Calculated properties

[DFT-PBEsol] alpha-Ge3N4 (remark: without LO-TO splitting): highest-frequency Γ mode without LO–TO splitting = 876 cm-1; vs measured: Ge3N4 (Fd-3m): highest zone-centre phonon 856 cm⁻¹ (powder, Raman spectroscopy)
[DFT-PBE] ScLiCl4, 2D sheet (remark: without LO-TO splitting): highest-frequency Γ mode without LO–TO splitting = 392 cm-1
[DFT-PBE] InBr, 2D sheet (remark: without LO-TO splitting): highest-frequency Γ mode without LO–TO splitting = 128 cm-1
[PBE+D3(BJ)] ordered InSe0.5S0.5 [Pm, #6], under uniaxial strain of -1% in the [100] direction (remark: without LO-TO splitting): highest-frequency Γ mode without LO–TO splitting = 284 cm-1
[GFN1-xTB (tight binding)] CuPt-ordered Ga2PAs [R3m], -0.75% biaxial strain in the (11-20) plane (remark: without LO-TO splitting): highest-frequency Γ mode without LO–TO splitting = 311 cm-1
[DFT-PBEsol] Cd3Na2Te4 [P-43m, #215] (remark: without LO-TO splitting): highest-frequency Γ mode without LO–TO splitting = 228 cm-1
[DFT-PBEsol] AlGaInSb3 [Imm2, #44], -1% equibiaxial strain in (100) (remark: without LO-TO splitting): highest-frequency Γ mode without LO–TO splitting = 320 cm-1
[DFT-PBEsol] ordered SrZr0.5Ti0.5O3 [I4/m, #87] (remark: without LO-TO splitting): highest-frequency Γ mode without LO–TO splitting = 807 cm-1
[PET-OMAD-S (machine-learned potential)] GeBiSbS4 [I-4m2] (remark: without LO-TO splitting): highest-frequency Γ mode without LO–TO splitting = 229 cm-1
[PET-OMAD-S (machine-learned potential)] rock-salt GeS [Fm-3m], at 10 GPa (remark: without LO-TO splitting): highest-frequency Γ mode without LO–TO splitting = 116 cm-1
[PET-OMat-S (machine-learned potential)] NbSiC2 [P3m1, #156] (remark: without LO-TO splitting): highest-frequency Γ mode without LO–TO splitting = 772 cm-1
[ADP (force field)] alpha-Zr, -1.2% equibiaxial strain in (0001) (remark: without LO-TO splitting): highest-frequency Γ mode without LO–TO splitting = 180 cm-1
[PET-OMAD-S (machine-learned potential)] Be2LiGe2 [P4/nmm, #129] (remark: without LO-TO splitting): highest-frequency Γ mode without LO–TO splitting = 629 cm-1
[PET-OMat-S (machine-learned potential)] ordered GaP0.25As0.75 [Amm2, #38], ε_biax = +3% in the (001) plane, all other strains zero (remark: without LO-TO splitting): highest-frequency Γ mode without LO–TO splitting = 297 cm-1
[DFT-PBEsol] stannite-type SnZnCu2Se4, external pressure of 2 GPa (remark: without LO-TO splitting): highest-frequency Γ mode without LO–TO splitting = 234 cm-1; vs measured: SnZnCu2Se4 (I-4) at ambient pressure: highest zone-centre phonon 236 cm⁻¹ (powder, Raman)
[DFT-PBEsol] W3Ta [Pm-3n, #223] (remark: without LO-TO splitting): highest-frequency Γ mode without LO–TO splitting = 233 cm-1
[MACE-MPA-0 (machine-learned potential)] hexagonal La2O3 [P-3m1], +3% uniaxial strain along [11-20], other dimensions held (remark: without LO-TO splitting): highest-frequency Γ mode without LO–TO splitting = 401 cm-1; vs measured: unstrained La2O3 (P-3m1): highest zone-centre phonon 408 cm⁻¹ (single crystal, Raman spectroscopy)
[SevenNet-l3i5 (machine-learned potential)] Si3GeSn2 [I-4m2, #119], external pressure of 2 GPa (remark: without LO-TO splitting): highest-frequency Γ mode without LO–TO splitting = 342 cm-1
[DFT-r2SCAN] WO3 [Pm-3m], +2.4% biaxial strain in the (001) plane, other dimensions held (remark: without LO-TO splitting): highest-frequency Γ mode without LO–TO splitting = 565 cm-1
[PET-OMat-S (machine-learned potential)] ordered Ta0.5Nb0.5O2 [Cmmm, #65] (remark: without LO-TO splitting): highest-frequency Γ mode without LO–TO splitting = 664 cm-1
[revPBE] rock-salt SrS [Fm-3m] (remark: without LO-TO splitting): highest-frequency Γ mode without LO–TO splitting = 163 cm-1; vs measured: zone-centre TO phonon 194 cm⁻¹ (NaCl type)
[PET-MAD-S 1.6 (machine-learned potential)] AuNaSe [P4/nmm, #129] (remark: without LO-TO splitting): highest-frequency Γ mode without LO–TO splitting = 157 cm-1
[DFT-PBEsol] BiAs [R3m, #160] (remark: without LO-TO splitting): highest-frequency Γ mode without LO–TO splitting = 142 cm-1
[MACE-MPA-0+D3(BJ) (machine-learned potential)] BiCuPCl [P3m1, #156] (remark: doubtful: it relaxed to a cell whose proportions differ from the given one's by over 8%; without LO-TO splitting): highest-frequency Γ mode without LO–TO splitting = 226 cm-1